Task: estimate the r²SCAN result for tetragonal CaRh₂Si₂ (space group I4/mmm).
Answer: volume 17 Å³/atom

Task: estimate the r²SCAN result for orthorhombic Cu₂BiSbS₂F₄ (space group Amm2).
Answer: volume 17 Å³/atom

Q: What does r²SCAN give for KNaHg2Br6 (space group R-3)?
A: The volume is 35 Å³/atom.

Q: What does r²SCAN give for tetragonal RuIr₂NiAl₄ (space group P4mm)?
A: The volume is 13 Å³/atom.

Q: What does PET-OMat-S (machine-learned potential) give for orthorhombic Cu₂GeS₂Se (space group Imm2)?
A: The volume is 20 Å³/atom.

Task: estimate the MACE-MPA-0 (machine-learned potential) result for Ga4AlAs5 (space group Cm).
Answer: volume 24 Å³/atom

Q: What does PET-OMat-S (machine-learned potential) give for NiRu8 (space group I4/mmm)?
A: The volume is 14 Å³/atom.

Task: estimate the PBEsol result for BaCa2Mg2Sn2 (space group R-3m).
Answer: volume 30 Å³/atom

Q: What does PBEsol give for tetragonal WCo₄ (space group I4/m)?
A: The volume is 11 Å³/atom.

Task: estimate the PET-MAD-S 1.6+D3(BJ) (machine-learned potential) result for GaAl2BN4 (space group I-4).
Answer: volume 9 Å³/atom

Task: estimate the PET-MAD-S 1.6 (machine-learned potential) result for Ti6PtTe2 (space group P-62m).
Answer: volume 18 Å³/atom

Q: What does PBEsol+U give for cubic Ba₂ZrTiO₆ (space group Fm3̄m)?
A: The volume is 14 Å³/atom.

Q: What does r²SCAN give for trigonal CsCrVCl₆ (space group P312)?
A: The volume is 30 Å³/atom.

Q: What does PET-OMat-S (machine-learned potential) give for monoclinic La₄AuBr₅ (space group C2/m)?
A: The volume is 35 Å³/atom.

Q: What does PET-OMAD-S (machine-learned potential) give for HfTaPt2Si2 (space group Pmn21)?
A: The volume is 15 Å³/atom.

In the lab, AgTaO3 (R3c) shows a volume of 12.10 Å³/atom (diffraction).
Task: estimate the MACE-MPA-0+D3(BJ) (machine-learned potential) result for tetragonal silver tantalate.
Answer: volume 12 Å³/atom